compound & space group & method & average volume per atom [Å^3/atom] & observed \\
\hline
PbNbF6 & Fm-3m & DFT-r2SCAN & 21.8 & - \\
MgPdO3 & R-3 & TM & 10.5 & - \\
Zr4Se3Te5 & Pm & r2SCAN+D3(BJ) & 29.0 & - \\
Nb2Co3Ag & Ama2 & PET-OMat-S (machine-learned potential) & 14.2 & - \\
Cd4HgS2Se3 & Cm & DFT-r2SCAN & 27.6 & - \\
bcc Cr & - & ADP (force field) & 11.9 & volume = 11.99 Å³/atom (diffraction) \\
BaSrSn2O4 & Pmm2 & DFT-HSE06 & 23.1 & - \\
RuPt & R-3m & DFT-r2SCAN & 14.4 & - \\
Ta5Tl3 & Cmmm & DFT-PBEsol & 19.0 & - \\
K4IBrCl2F4 & Amm2 & DFT-PBEsol & 23.6 & - \\
HfFeB4 & Cmmm & DFT-PBEsol & 8.4 & - \\
CdGeO3 & C2/c & DFT-HSE06 & 13.2 & volume = 13.41 Å³/atom (diffraction) \\
CdHgS2 & Pna21 & DFT-HSE06 & 25.7 & - \\
In5Sb2PS3 & Pmm2 & DFT-HSE06 & 31.4 & - \\
SrCuGe2 & P21/m & DFT-r2SCAN & 20.7 & - \\
Y2CoAuC & Cmmm & DFT-PBEsol & 17.6 & - \\
ScBi3O6 & P21/c & DFT-PBEsol & 14.4 & - \\
RhAsSe & P213 & PET-OMAD-S (machine-learned potential) & 17.3 & - \\
Ni3Cu & C2/m & PET-OMat-S (machine-learned potential) & 11.0 & - \\
Cu4P4As3N5 & P1 & DFT-PBEsol & 13.5 & - \\
Ba2PdPH & P21/m & AM05 & 25.1 & - \\
TiNbSi & Ima2 & mBEEF & 15.6 & - \\
Fr2VOF5 & I4mm & PET-MAD-S 1.6 (machine-learned potential) & 20.4 & - \\
Cu2MoCl6 & R3 & rVV10 & 22.3 & - \\